Computed values

MnFe2CoNi8 (Pmm2), +2.4% uniaxial strain along [010]; PBE; magnetic moment: 1.30 μB/atom
K2CuFeF6 (P4/mmm); AM05; magnetic moment: 0.45 μB/atom
Na3VSb2Cl2 (Fmm2); PBE; magnetic moment: 0.25 μB/atom
MnCr2O4 (I41md), +3% biaxial strain in the (100) plane, other dimensions held; WC; magnetic moment: 0.00 μB/atom [expt.: MnCr2O4 (Fd-3m): net moment = 0.157 μB/atom (roughly, in a non-collinear spiral order, at 5 K, from magnetisation curves, on a powder)]
CrNbN2 (P4/mmm); r2SCAN; magnetic moment: 0.62 μB/atom
VReS2Te2 (P-6m2); r2SCAN+rVV10; magnetic moment: 0.19 μB/atom
MoReSe4 (P-6m2); r2SCAN; magnetic moment: 0.17 μB/atom
Co3PbN (Pm-3m); PBE; magnetic moment: 0.79 μB/atom
Fe7O8 (R-3m), -4.5% uniaxial strain along [0001]; r2SCAN; magnetic moment: 0.29 μB/atom
Ge2VSbSe5 (P3m1); HSE03; magnetic moment: 0.22 μB/atom
VAsBr, ultrathin sheet; MS2; magnetic moment: 0.33 μB/atom
FeNbS4 (P2/m), at 3 GPa; LDA; magnetic moment: 0.13 μB/atom
Co2Tc2O7 (I41/amd); PBE+U; magnetic moment: 0.03 μB/atom
Mg2MnSe3 (C2/m), +2% biaxial strain in the (100) plane, other dimensions held; LDA; magnetic moment: 0.00 μB/atom
NaGdGa6 (P4/mmm), -4.5% biaxial strain in the (110) plane; PW91; magnetic moment: 0.88 μB/atom
cubic perovskite lanthanum ferrite; HSEsol; magnetic moment: 1.00 μB/atom [expt.: LaFeO3 (orthorhombic perovskite, Pnma): saturation moment per atom = 0.0088 μB (single crystal, in a saturating field, weak ferromagnetic moment of canted antiferromagnet)]
Ru2Co2PtAl5 (P4mm), +2.4% uniaxial strain along [001], other dimensions held; PBE; magnetic moment: 0.03 μB/atom
layered Li2MnO3, +0.8% uniaxial strain along [010]; LDA; magnetic moment: 0.00 μB/atom
Gd3CeO4 (Amm2), at 15 GPa; r2SCAN; magnetic moment: 3.17 μB/atom
CoHfF6 (Cmme); PBE+U; magnetic moment: 0.00 μB/atom
L12 GaNi3; AM05; magnetic moment: 0.19 μB/atom [expt.: GaNi3 (Pm-3m): saturation moment per atom = 0.029 μB (doped with 0.1 at.% Fe; printed per Fe atom, magnetization)]
Fe2Ni (C2/m), +1% biaxial strain in the (001) plane; PBE; magnetic moment: 1.92 μB/atom
CuGaSn2O6 (Pmm2); PBEsol; magnetic moment: 0.02 μB/atom
K2OsH5Br (I4mm); RPBE (remark: not the ground state); magnetic moment: 0.22 μB/atom